Simulation summary

PET-OMAD-S (machine-learned potential) predicts that TiMo3CN3 [P3m1] (under biaxial strain of +0.8% in the (0001) plane) has an E(ε) − E(0) of 2.276 meV atom⁻¹ and an average of the two in-plane principal stresses (tension taken as positive) of 4.593 GPa. MACE-MPA-0 (machine-learned potential) gives Fe6ZnSn intermetallic [P2/m] a mean atomic volume of 13.5 Å³ per atom. r2SCAN predicts that RbAgO (rubidium silver oxide) [I4/mmm] (remark: doubtful) has a hole effective mass m_h* harmonically averaged over directions of 4.135 m_0. r2SCAN gives HfSiC2 [P63mc] a calculated smallest direct gap of 1.381 eV. PBE gives ordered Sc0.5In0.5N [R-3m] a CBM effective mass of 0.71 m_0. r2SCAN+rVV10 predicts that TaMoS3Te [P3m1] has a density of electronic states g(E) within roughly 0.2 eV on either side of the Fermi level of 0.438 states/eV per atom. MACE-MPA-0 (machine-learned potential) gives Sn3HgSe4 [R-3m] a lowest Γ-point phonon frequency excluding acoustic modes (imaginary reported as negative) of 30.64 cm^-1. PBE predicts that ordered Mg0.5Zn0.5O [R-3m] has a CBM effective mass of 0.28 m_0. SevenNet-0 (machine-learned potential) gives Sr2BiNbO6 (strontium bismuth niobium oxide) [Pmm2] a mean atomic volume of 17.6 Å³ per atom. MACE-MPA-0 (machine-learned potential) gives SrInSn [P63/mmc] a heat of formation of -0.52 eV per atom. PBE predicts that MgScAlO4 (magnesium scandium aluminum oxide) [R3m] (under biaxial strain of +1% in the (0001) plane) has a lowest Γ-point phonon frequency excluding acoustic modes (imaginary reported as negative) of 139.8 cm^-1, an average ε_∞ of 3.671, an isotropically averaged refractive index n(λ → ∞) of 1.916 and a birefringence Δn (n_e − n_o) of -0.119. As measured, unstrained MgScAlO4 (R-3m) has a refractive index of 1.7489 (at 1690 nm, along c, Mueller-matrix ellipsometry). PBE gives KAlMo2O8 [P-3m1] (remark: doubtful) a CBM effective mass of 3.72 m_0. PBE predicts that V2TaNbO8 [Immm] has a net magnetic moment μ of 0.33 μB/atom. PBEsol predicts that Hf2Nb3SiCN3 [Imm2] has a ρ of 9.760 g/cm³, an average distance from each atom to its closest neighbor of 2.226 angstrom, a cell length a of 3.175 angstrom, a unit-cell parameter b of 4.613 angstrom, a c of 16.68 angstrom and an average distance from the Nb site to its 6 nearest neighbors of 2.311 angstrom. optB86b-vdW predicts that La2Au4AgSn intermetallic [R-3m] (remark: doubtful: it includes the strain energy of another functional's geometry) has a heat of formation of -0.67 eV per atom. HSE06@PBE gives Na3AgS2 [Ibam] (-0.5% biaxial strain in the (001) plane) a calculated smallest direct gap of 3.706 eV. GLLB-SC gives NaCO2 [P21/c] (+0.5% uniaxial strain along [010]) (remark: doubtful: the differences between the cells may be largely numerical noise or rounding) a CBM effective mass of 4.04 m_0. PET-MAD-S 1.6 (machine-learned potential) predicts that In2AuCl3 (indium gold chloride) [P-3m1] (remark: without LO-TO splitting) has an ω_max(Γ) of 180 cm^-1. PBEsol+D3 predicts that Al2TeO6 [Cmmm] has a calculated E_g of 0.43 eV. PBEsol gives ordered Ba0.5Sr0.5TiO3 [Fm-3m] (under biaxial strain of +1.5% in the (111) plane) a mean atomic volume of 12.5 Å³ per atom. revPBE+SOC gives PtBi [P63/mmc] (on the lattice of PtSn) a density of electronic states g(E) within roughly 0.2 eV on either side of the Fermi level of 0.419 states/eV per atom and a mean carrier speed at the Fermi energy of 8.335 10⁵ m/s. PBE gives In2NP [R3m] a ρ of 5.441 g/cm³, an average distance from each atom to its closest neighbor of 2.315 angstrom, a cell length a of 3.880 angstrom, a c of 38.56 angstrom and an In-site bond distance averaged over the first neighbor shell of 2.374 angstrom. PBEsol gives Pb2AlNbO6 (lead aluminum niobium oxide) [Pmm2] (remark: doubtful) a CBM effective mass of 1.19 m_0. PBE+U gives CsVOF3 [Pbam] a maximum spin magnetic moment on a single atom of 1.080 μB.